Calculated properties

compound  symmetry  case  theory  result  experiment
PtIr₃Ge₄  Pm, No. 6  -  PET-OMat-S (machine-learned potential)  formation energy from the elements -0.37 eV per atom  -
Cs₃Cl₂Br  Immm, No. 71  [100] axis strained uniaxially by -3.6%  GGA-PBE  effective mass of electrons 0.41 mₑ  -
B₂NP  P-6m2, No. 187  -  rev-vdW-DF2  volume 12.3 Å³/atom  -
InGaSb₂  P3m1, No. 156  +2% biaxial (0001) strain at constant perpendicular cell length  PBE+D3  strain energy 8.131 meV atom⁻¹; average in-plane stress (tensile positive) 1.946 GPa  -
TiSiN₂O  Cc, No. 9  +2.4% (010) biaxial strain  r²SCAN  volume 14.4 Å³/atom  -
SiGe₁₁  P3m1, No. 156  -  GGA-PBE  volume 23.6 Å³/atom  -
tetragonal SrC2  I4/mmm  +3% uniaxial strain along [110]  GGA-PBEsol  volume 19.1 Å³/atom  unstrained SrC2 (I4/mmm): volume = 19.09 Å³/atom (diffraction)
TaNbO₅  P2/m, No. 10  -1.5% (001) biaxial strain  GGA-PBEsol  longest O–neighbour distance in the first coordination sphere 2.110 Å; out-of-plane strain ε⊥ for the (001) orientation 1.874 %  -
Ba2YNbO6  Fm-3m  -0.75% uniaxial strain along [111]  HSE06@PBE  calculated lowest direct bandgap 4.790 eV  unstrained Ba2YNbO6 (Fm-3m): band gap = 3.8 eV (powder, diffuse reflectance)
Ta₂WCo₉  R3m, No. 160  [0001] axis strained uniaxially by +1.5%  MS2  DOS near EF (about ±0.4 eV) 0.713 states/eV per atom  -
CdHgO2  P3m1  on the lattice of MgHgO2  GGA-PBEsol  avg. NN distance rNN 2.061 Å; avg. NN distance at the Cd site (4 neighbors) 2.077 Å  -
InGa₂AlO₆  R3, No. 146  -1% (0001) biaxial strain  HSE06@PBE  calculated lowest direct bandgap 4.216 eV  -